We ran r²SCAN+D3(BJ)-ATM on C in Fd-3m (+2.25% shear strain between [001] and [110]) and found that its lowest Γ-point phonon frequency excluding acoustic modes (imaginary reported as negative) is 1297 cm⁻¹, its average high-frequency dielectric constant is 5.792 and its orientationally averaged refractive index in the long-wavelength limit is 2.407. Measurements on unstrained C (diamond, Fd-3m) find an electronic permittivity of 5.5 (300 K) and a refractive index of 2.42 (average index).
When Ta6O in C2/m ((001) in-plane biaxial strain of +2.4%, no out-of-plane cell relaxation) is calculated with PBEsol, the lowest Γ-point phonon frequency excluding acoustic modes (imaginary reported as negative) is 93.29 cm⁻¹.
When NbCu2 in I4/mmm is calculated with BEEF-vdW, the lowest Γ-point phonon frequency excluding acoustic modes (imaginary reported as negative) is 146.9 cm⁻¹.
We ran r²SCAN+D3(BJ) on PS in C2/c (under an applied pressure of 1 GPa) and found that its lowest Γ-point phonon frequency excluding acoustic modes (imaginary reported as negative) is 11.78 cm⁻¹.
When AgAlO2 in P63/mmc is calculated with r²SCAN+D3(BJ)-ATM, the lowest Γ-point phonon frequency excluding acoustic modes (imaginary reported as negative) is 44.76 cm⁻¹, the average high-frequency dielectric constant is 5.319, the orientationally averaged refractive index in the long-wavelength limit is 2.306 and the extraordinary minus ordinary refractive index is -0.107.
We ran BEEF-vdW on Al2ScPd3 in P4/mmm and found that its lowest Γ-point phonon frequency excluding acoustic modes (imaginary reported as negative) is 80.70 cm⁻¹.
When TiAu4 in I4/m (+1.5% [100] uniaxial strain) is calculated with PBEsol, the lowest Γ-point phonon frequency excluding acoustic modes (imaginary reported as negative) is 70.76 cm⁻¹.
We ran r2SCAN on Ta4NiCo in I422 (+1.5% [001] uniaxial strain) and found that its lowest Γ-point phonon frequency excluding acoustic modes (imaginary reported as negative) is 64.44 cm⁻¹.
When Ca2YS3 in P-3m1 (+3% strain along [0001], no Poisson relaxation) is calculated with r2SCAN, the lowest Γ-point phonon frequency excluding acoustic modes (imaginary reported as negative) is 111.0 cm⁻¹.
We ran r²SCAN+D3(BJ)-ATM on zinc-blende ZnS in F-43m (+2.25% [110]/[001] shear strain) and found that its lowest Γ-point phonon frequency excluding acoustic modes (imaginary reported as negative) is 276.5 cm⁻¹, its average high-frequency dielectric constant is 5.436 and its orientationally averaged refractive index in the long-wavelength limit is 2.332. In the lab, unstrained ZnS (F-43m) shows a refractive index of 2.364 (at 600 nm, minimum deviation in a prism). In the lab, unstrained ZnS (cubic, F-43m) shows an electronic permittivity of 5.13.
We ran PET-MAD-S 1.6 (machine-learned potential) on FrCs4HBr4 in I4/m (+1.5% [100] uniaxial strain) and found that its lowest Γ-point phonon frequency excluding acoustic modes (imaginary reported as negative) is -29.13 cm⁻¹.
When Cu3AgCl4 in I-42m (-0.8% (001) biaxial strain) is calculated with GFN1-xTB (tight binding), the lowest Γ-point phonon frequency excluding acoustic modes (imaginary reported as negative) is 55.76 cm⁻¹.
We ran HSE06 on ordered Rb3Au2Br0.5Cl0.5 in I4/mmm and found that its lowest Γ-point phonon frequency excluding acoustic modes (imaginary reported as negative) is 22.30 cm⁻¹.
We ran LDA on Ta3Cr in P4/mmm (+2% biaxial strain in the (100) plane) and found that its lowest Γ-point phonon frequency excluding acoustic modes (imaginary reported as negative) is 93.06 cm⁻¹.
We ran r2SCAN on ZrTi2CuN in P4/mmm and found that its lowest Γ-point phonon frequency excluding acoustic modes (imaginary reported as negative) is 102.7 cm⁻¹.
We ran PBEsol on CaIn2O4 in Fd-3m (-1.2% (001) biaxial strain) and found that its lowest Γ-point phonon frequency excluding acoustic modes (imaginary reported as negative) is 87.81 cm⁻¹.